{"formula": "Mg2SnSiO6", "sg": "R3", "case": "-1.5% biaxial strain in the (0001) plane", "xc": "r2SCAN meta-GGA", "remark": "doubtful", "hole mass (harmonic mean over directions) [m_e]": 2.023}
{"formula": "IrV3O6", "sg": "R3m", "case": "+3% biaxial strain in the (0001) plane", "xc": "DFT (PBE)", "density of states within about 0.2 eV of the Fermi level [states/eV per atom]": 0.676, "energy relative to the unstrained cell [meV/atom]": 21.59, "mean in-plane stress, positive in tension [GPa]": 5.846}
{"formula": "Li2AgBr3", "sg": "C2/m", "xc": "HSE06@PBE", "calculated smallest direct gap [eV]": 4.137}
{"formula": "ordered Cd2P3I0.5Cl0.5", "sg": "C2", "case": "-1.6% biaxial strain parallel to (010)", "xc": "DFT (PBE)", "electron effective mass [m_e]": 0.31}
{"formula": "NbTiSi2", "sg": "Cmmm", "xc": "DFT (PBEsol)", "density [g/cm³]": 5.493, "mean distance to the nearest neighbour [Å]": 2.567, "lattice constant a [Å]": 3.550, "lattice constant b [Å]": 4.465, "lattice constant c [Å]": 7.512, "mean distance from the Nb site to its 12 nearest neighbours [Å]": 2.806}
{"formula": "ScTaSbP", "sg": "P6_3mc", "xc": "RPBE", "remark": "doubtful: it includes the strain energy of another functional's geometry", "energy relative to the P-6m2 order with 30% unlike pairs [meV/atom]": -43.67}
{"formula": "Cr3Te2Se", "sg": "P-6m2", "xc": "DFT (PBEsol)", "magnetic moment [μB/atom]": 2.0}
{"formula": "beta-Si3N4", "sg": "P63/m", "case": "-0.8% biaxial strain in the (0001) plane", "observed": "unstrained Si3N4 (γ, spinel, Fd-3m): band gap 5.05 eV (direct)", "xc": "HSE06 hybrid DFT", "calculated smallest direct gap [eV]": 5.934}
{"formula": "Na6AsPO8", "sg": "P23", "case": "under 7.5 GPa", "xc": "mBJ", "remark": "doubtful", "hole mass (harmonic mean over directions) [m_e]": 6.668}
{"formula": "ordered Mg0.25Cd0.25Zn0.5S", "sg": "Pm", "case": "(001) biaxial strain, ε∥ = +3%, ε⊥ = 0", "xc": "HSE06@PBE", "calculated band gap [eV]": 2.7}
{"formula": "LiPtCd2", "sg": "Fm-3m", "case": "same cell size and shape as LiPtGa2", "xc": "DFT (PBEsol)", "density of states within about 0.2 eV of the Fermi level [states/eV per atom]": 0.276, "mean Fermi velocity [10⁵ m/s]": 11.78, "Drude plasma energy (mean over directions) [eV]": 8.589, "resistivity times mean free path, ρλ (mean over directions) [10⁻¹⁶ Ω m²]": 8.193}
{"formula": "HfZrO4", "sg": "P-4m2", "xc": "AM05", "calculated band gap [eV]": 4.3}
{"formula": "ordered Ga0.25Al0.75N", "sg": "P-43m", "observed": "Ga0.25Al0.75N (alloy, wurtzite, P63mc): band gap 5.25 eV (film, 300 K, deep-UV photoluminescence)", "xc": "PBE0", "calculated smallest direct gap [eV]": 5.387}
{"formula": "HfNbN2", "sg": "P3m1", "xc": "MACE-MPA-0 (machine-learned potential)", "remark": "doubtful: it relaxed to a cell whose proportions differ from the given one's by over 8%", "bulk modulus [GPa]": 203}
{"formula": "PtSnWS6", "sg": "P3m1", "xc": "rev-vdW-DF2", "density of states within about 0.2 eV of the Fermi level [states/eV per atom]": 0.165}
{"formula": "c-boron nitride", "xc": "DFT (PBE)", "remark": "doubtful: it includes the strain energy of another functional's geometry", "energy relative to the wurtzite structure [meV/atom]": -17.25}
{"formula": "Pb2ZrGeO6", "sg": "Amm2", "xc": "DFT (PBEsol)", "longest distance from Pb to its first shell of neighbours [Å]": 2.657}
{"formula": "CdSc2Te4", "sg": "I-4", "case": "-1.5% [001] uniaxial strain", "xc": "DFT (PBE)", "calculated smallest direct gap [eV]": 1.696}
{"formula": "CoNiB", "sg": "Fmmm", "xc": "SCAN", "density of states within about 0.2 eV of the Fermi level [states/eV per atom]": 0.524, "spin polarisation near the Fermi level [%]": -34.97, "largest spin moment on one atom [μB]": 1.415}
{"formula": "beta-Zr2N2S", "observed": "a = 3.611, c = 12.818 Å (diffraction)", "xc": "DFT (PBE)", "remark": "doubtful", "mean distance to the nearest neighbour [Å]": 2.273, "lattice constant c [Å]": 12.85, "mean distance from the Zr site to its 4 nearest neighbours [Å]": 2.148}
{"formula": "carbon", "sg": "Ia-3", "observed": "C (diamond, 3-layer polytype, Fd-3m): Debye temperature 1860 K (calorimetric, fitted where Cm = half of 3R); C (diamond, Fd-3m): transverse speed of sound 12.3 km/s (derived from measured elastic constants)", "xc": "Tersoff (force field)", "transverse speed of sound in a polycrystal [km/s]": 10.39, "elastic Debye temperature [K]": 1929}
{"formula": "MgNiH2", "sg": "P4/mmm", "case": "+3% biaxial strain parallel to (001)", "xc": "r2SCAN+rVV10", "density of states within about 0.2 eV of the Fermi level [states/eV per atom]": 0.174, "mean Fermi velocity [10⁵ m/s]": 7.891}
{"formula": "NbSiC2", "sg": "P-4m2", "xc": "PET-OMat-S (machine-learned potential)", "shear modulus (Hill average) [GPa]": 43.62, "Young's modulus (Hill average) [GPa]": 121.3, "elastic constant C11 [GPa]": 295.9, "elastic constant C12 [GPa]": 91.91, "elastic constant C13 [GPa]": 147.8, "elastic constant C33 [GPa]": 301.2}
{"formula": "zinc chloride", "sg": "R-3m", "case": "under 0.5 GPa", "xc": "PBE+D3(BJ)", "lowest optical phonon at the zone centre (negative if imaginary) [cm⁻¹]": 122.9, "mean electronic relative permittivity": 3.623}
{"formula": "Cd3Zn4O7", "sg": "Imm2", "xc": "DFT (PBEsol)", "formation energy [eV/atom]": -1.2}
{"formula": "tetrairon nitride", "sg": "Pm-3m", "case": "non-spin-polarized", "observed": "Fe4N (P-43m): volume 10.89 Å³/atom (diffraction)", "xc": "LAK", "volume [Å³/atom]": 10}
{"formula": "Hf4CN3", "sg": "Cmmm", "xc": "DFT (PBEsol)", "volume [Å³/atom]": 12}
{"formula": "ordered Sb2Se1.5Te1.5", "case": "2D slab", "xc": "DFT-LDA", "remark": "doubtful: the gap is so narrow that the bands may be inverted", "hole mass (harmonic mean over directions) [m_e]": 0.451}
{"formula": "Pb3C2Ge", "sg": "P3m1", "case": "at 3 GPa", "xc": "PBEsol+SOC", "density of states within about 0.4 eV of the Fermi level [states/eV per atom]": 0.248}
{"formula": "SrFe2ZrO6", "sg": "R32", "xc": "DFT (PBEsol)", "formation energy [eV/atom]": -2.2}
{"formula": "HfNbO4", "sg": "P-4m2", "xc": "SevenNet-0 (machine-learned potential)", "lowest optical phonon at the zone centre (negative if imaginary) [cm⁻¹]": 75.04}
{"formula": "ordered CuAl0.5Ga0.5O2", "sg": "P-31m", "xc": "PBE+D4", "remark": "doubtful", "hole mass (harmonic mean over directions) [m_e]": 6.249}